hybrid DFT (HSE06) run on wurtzite CdTe finished: calculated direct gap Eg^dir = 1.61 eV, calculated SOC-corrected band gap = 1.31 eV; vs measured: CdTe (P63mc): band gap = 1.47 eV (film, UV-Vis absorption)
r2SCAN+rVV10 run on Bi1 S6 Sb3 (Pmc2_1) finished: magnetic moment = 0.00 Bohr magnetons per atom
DFT (r2SCAN) run on (0 1 0)-oriented In1 Li1 Se2 surface (Pna2_1), atoms: as cut finished: semilocal ionisation potential IP = E_vac − EV = 5.65 eV, semi-local DFT electron affinity (EA) = 3.46 eV
DFT (r2SCAN) run on (10-10)-oriented Sn1 Ta8 surface (R-3) finished: γ_surf = 2.37 J/m²
r2SCAN+U+rVV10 run on O6 Pd1 V2 (P4_2/mnm) finished: G = 110 GPa, elastic modulus = 289 GPa
DFT (r2SCAN) run on Nb2 Pd1 (Fmmm) finished: ρ = 9.64 g cm⁻³, energy above the lowest-energy combination of other phases = -16 meV per atom, cohesive energy = 5.90 eV/atom, density of states at the Fermi level = 0.66 per eV per atom
TASK run on Ga2 Mg1 N4 Si1 (Pmn2_1) finished: calculated bandgap = 4.38 eV
DFT (r2SCAN) run on Na1 O4 Re1 (I4_1/a) finished: ΔHf = -1.98 eV/atom; vs measured: formation enthalpy = -1042 kJ/mol (298.15 K)
r2SCAN, of the electrons alone, at long wavelengths run on barylite-1O (BaBe2Si2O7) finished: birefringence = 0.011, refractive index = 1.703; vs measured: BaBe2Si2O7 (barylite): size of the birefringence = 0.013 (single crystal); BaBe2Si2O7 (barylite, orthorhombic): refractive index = 1.7 (at 589 nm, single value)
DFT (r2SCAN) run on Ag1 S1 Y3 (Pnma) finished: average volume per atom = 25.6 Å³/atom
DFT (r2SCAN) run on O3 Ra1 Si1 (P2_12_12_1) finished: magnetic moment = 0.00 Bohr magnetons per atom
hybrid DFT (HSE06) run on CaTiO3 (Amm2) finished: calculated direct gap Eg^dir = 4.16 eV, ρ = 4.01 g cm⁻³; vs measured: CaTiO3 (orthorhombic perovskite, Pnma): smallest direct gap = 3.5 eV (Gamma-Gamma, approximate); CaTiO3 (orthorhombic phase II, Pnma): density = 4.1 g/cm³ (298 K)
DFT (r2SCAN) run on Ba4FePaO8 (Cmmm) finished: ρ = 6.73 g cm⁻³, energy above the lowest-energy combination of other phases = 20 meV per atom, cohesive energy = 6.00 eV/atom
DFT (r2SCAN) run on Al1 Co2 Fe2 Ni1 (P-3m1) finished: ρ = 7.54 g cm⁻³, energy above the lowest-energy combination of other phases = 74 meV per atom, cohesive energy = 4.80 eV/atom, density of states at the Fermi level = 0.79 per eV per atom
DFT (r2SCAN) run on Au1 C48 Mg31 (Cm) finished: maximum on-site magnetic moment = 0.17 μ_B, magnetisation μ0M = 0.00 T, energy change from FM to the most stable non-FM ordering = -1 meV per magnetic atom
r2SCAN+rVV10 run on Bi1 Ga3 Se2 (I4/mmm) finished: ρ = 7.12 g cm⁻³, energy above the lowest-energy combination of other phases = 221 meV per atom, cohesive energy = 3.07 eV/atom, density of states at the Fermi level = 0.31 per eV per atom
the study of a defect (r2SCAN, against HSE06's band edges) run on In4Sn3O12 (P-1), interstitial P finished: defect formation energy at mid-gap under the most favorable growth conditions = -3.11 eV, formation energy of the interstitial with the Fermi level at midgap, referenced to the pure element = -5.03 eV
r2SCAN+rVV10 run on Mg4 S1 Se3 (R3m) finished: Wulff shape flatness = 1, sphericity (Wulff construction) = 0.90
r2SCANh run on As1 Mg16 O48 Sn15 (R3) finished: ρ = 5.61 g cm⁻³, energy above the lowest-energy combination of other phases = 38 meV per atom
DFT (r2SCAN) run on Rh7 Ru1 (Fm-3m) finished: ΔHf = 0.02 eV/atom
r2SCAN+rVV10 run on In1 Ti2 V1 (P4/mmm) finished: ρ = 6.31 g cm⁻³, energy above the lowest-energy combination of other phases = -24 meV per atom, cohesive energy = 4.55 eV/atom, density of states at the Fermi level = 0.68 per eV per atom
hybrid DFT (HSE06) run on Al72 Bi1 N23 O72 (P3m1) finished: calculated SOC-corrected band gap = 2.37 eV
DFT (r2SCAN) run on Ag2CdGeTe3Se (Cm) finished: ΔHf = -0.24 eV/atom
BEEF-vdW, on RPBE's structures run on W3Mn3B4 (Amm2), (122) surface finished: energy of adsorption Ead of hydrogen at the BEEF-vdW level = -0.70 eV, energy of adsorption Ead of nitrogen at the BEEF-vdW level = -1.28 eV, E_ads(H) − E_ads(N) (BEEF-vdW) = 0.57 eV
DFT (r2SCAN) run on K2Cu(C2H3O2N3)2·4H2O (P2_1/c) (remark: the magnetic order is undecided) finished: magnetic moment = 0.03 Bohr magnetons per atom
G0W0 from r2SCAN (with r2SCAN's spin-orbit coupling added) run on Na2 O2 Sn1 (P-1) finished: calculated direct QP gap (G₀W₀+SOC) = 3.01 eV, calculated difference between the direct and fundamental band gaps (G0W0+SOC) = 0.13 eV
r2SCAN+rVV10 run on Cs6MgTe4 (P63mc) finished: average volume per atom = 49.1 Å³/atom
DFT (r2SCAN) run on Ge2 Ni3 Sr1 (P6_3/mmc) finished: elongation ratio of the Wulff shape = 1, Wulff shape flatness = 1.06, mean specific surface energy of the Wulff polyhedron = 1.29 J/m², formation energy ΔEf for a 5 nm crystallite = -0.290 eV/atom, sphericity (Wulff construction) = 0.97, relative area of the {0001} form in the equilibrium morphology = 12.4 %
r2SCAN+rVV10 run on (1 0 1)-oriented Bi1 In3 S6 surface (P2_1/m) finished: γ_surf = 0.44 J/m²
DFT (r2SCAN) run on Ge1 In2 Se4 (C2/m) finished: ΔHf = -0.50 eV/atom
the RPA on parting layers (on PBEsol's orbitals, with r2SCAN+rVV10's spacing and relaxation) run on BaSnF4 (P4/nmm) finished: RPA interlayer binding energy = 11.0 meV Å⁻²
DFT (r2SCAN) run on Pd4ZnIn3 (P4/mmm) finished: average volume per atom = 16.6 Å³/atom